Benchmark for KTe2O6 (C2/m)

Volume
- calculated, r2SCAN meta-GGA: 14.57 Å³/atom
- expt.: 14.34 Å³/atom (diffraction)